{"compound": "tetragonal germanium dioxide", "system": "under biaxial strain of +0.75% in the (001) plane", "method": "rigid-ion Morse (force field)", "cell volume per atom [Å3/atom]": 9.5, "experiment": "unstrained GeO2 (P42/mnm): volume 9.21 Å³/atom (diffraction)"}